| Crystal | Space group | System | Functional | Result | experiment |
|---|---|---|---|---|---|
| rock salt hafnium(IV) carbide (1 1 0) surface | - | t_film = 11.3 Å | DFT (LDA) | work function 3.97 eV | HfC (Fm-3m): work function = 3.4 eV |
| VMoN2 | P-3m1, trigonal | neutral Mo on the vanadium site (Mo_V), 36-atom supercell | r²SCAN+rVV10 | density of states within about 0.4 eV of the Fermi level 0.440 states/eV per atom | - |
| rock-salt ZrC | Fm-3m | (001) surface, 9.4 Å film | DFT-PBE | surface energy 1.63 J/m2 | ZrC (Fm-3m): mean surface energy = 0.9 J/m² |
| Ni3Fe | Cmmm, orthorhombic | - | DFT-PBE | density of states within about 0.4 eV of the Fermi level 1.035 states/eV per atom; spin polarisation near the Fermi level -66.93 %; largest spin moment on one atom 2.846 μB | Ni3Fe (Pm-3m): ordered moment = 2.75 μB (for Fe, neutron diffraction) |
| Ti2GaSeS2 (1 0 0) surface | C2, monoclinic | t_film = 7.1 Å | DFT-PBEsol | density of states within about 0.2 eV of the Fermi level 0.665 states/eV per atom | - |
| stishovite (silicon(IV) oxide) | - | (1 1 0) face, t_film = 11.8 Å | PBE+D3(BJ) | electron affinity 3.89 eV | SiO2 (amorphous): electron affinity = 0.9 eV (300 K, approximate) |
| ordered Ba0.5Sr0.5Cl2 | P4/mmm, tetragonal | - | PET-OMat-S (machine-learned potential) | formation energy -2.71 eV/atom | - |
| aluminium nitride (10-10) surface | - | t_film = 5.4 Å | DFT-PBE | electron affinity 3.12 eV | AlN (wurtzite, P63mc): electron affinity = 1.9 eV (298 K) |
| In3GaTe2Se2 | P3m1, trigonal | neutral In vacancy defect (Vac_In) (site 3 of 3), 32-atom host supercell, chemical potentials taken from the elemental phases | PBE+D3(BJ) | formation energy 1.84 eV | - |
| HfTiSSe3 | Pm, monoclinic | sheet, 1 monolayer | PBE+D3(BJ) | calculated band gap 0.00 eV | - |
| IrWO5 (1 1 0) surface | Amm2, orthorhombic | t_film = 4.1 Å | DFT-r2SCAN | work function 6.62 eV | - |
| cobalt metal | - | (0001) film, ~14 Å thick, outermost Co replaced by Rh | DFT-PBE | work function 5.18 eV | - |